First-principles data

PtHgIn (P3m1, #156), -3.6% biaxial strain in the (0001) plane | DFT-PBEsol | calculated band gap: 0.0 eV
PtSiCSn (R3m, #160), at 8 GPa | rev-vdW-DF2 (remark: without LO-TO splitting) | highest zone-center phonon: 798 cm⁻¹
θ-aluminium oxide, -4.5% biaxial strain in the (001) plane, other dimensions held | DFT-PBE | calculated smallest direct gap: 5.772 eV; vs measured: unstrained Al2O3 (R-3c): band gap = 8.8 eV
BiSbSeTe₂ (R3m, #160), +2.4% biaxial strain in the (0001) plane | PET-OMat-S+D3(BJ) (machine-learned potential) | volume: 31 Å³ per atom
YSc3AlN5 (Cm) | DFT-PBEsol (remark: doubtful: the gap is so narrow that the bands may be crossed or inverted) | calculated smallest direct gap: 1.076 eV
ordered Sn₀.₅Si₀.₅O₂ (Cmmm, #65), -0.75% biaxial strain in the (001) plane | DFT-PBE | longest distance from Sn to its first shell of neighbours: 2.086 Å | strain normal to the (001) plane: 0.510 %
Ti₄PtNi₃Si₄ (Pm, #6), -2.4% biaxial strain in the (001) plane | DFT-r2SCAN (remark: doubtful: the average over energy may be far from the value at the Fermi level itself, and can even change the other way) | density of states within about 0.4 eV of the Fermi level: 0.433 states/eV per atom
VSiO₄ (I4₁md, #109) | DFT-PBEsol | bulk modulus: 274 GPa
TaAl₅ (R-3c, #167), +2.25% uniaxial strain along [0001] | DFT-PBEsol | density of states within about 0.4 eV of the Fermi level: 0.303 states/eV per atom | uniaxial stress, positive in tension: 5.080 GPa
Sn2GeSi (Pmm2), +1.5% biaxial strain in the (001) plane | DFT-PBEsol | density of states within about 0.2 eV of the Fermi level: 0.068 states/eV per atom | energy relative to the unstrained cell: 3.202 meV/atom | mean in-plane stress, positive in tension: 1.296 GPa
RbLuV₂O₇ (P4/mmm, #123) | DFT-r2SCAN | largest spin moment on one atom: 0.000 μB
InGaAlP₃ (Cm, #8) | DFT-r2SCAN (remark: doubtful) | electron effective mass: 0.36 electron masses
Sr₂CaMoO₆ (Fm-3m, #225) | DFT-PBEsol | formation energy: -2.7 eV per atom
rocksalt thallous bromide, +1.2% uniaxial strain along [001] | GW (G₀W₀@LDA) | calculated smallest direct gap: 3.173 eV; vs measured: unstrained TlBr (Pm-3m): smallest direct gap = 3.05 eV (optical)
ordered In₀.₇₅Ga₀.₂₅Te, sheet, +4.5% biaxial strain in its plane | HSE06@PBE | calculated band gap: 1.1 eV
Li₂Pt₅Zn₅ (Cmm2, #35), -1.5% biaxial strain in the (001) plane | PET-MAD-S 1.6 (machine-learned potential) | volume: 16 Å³ per atom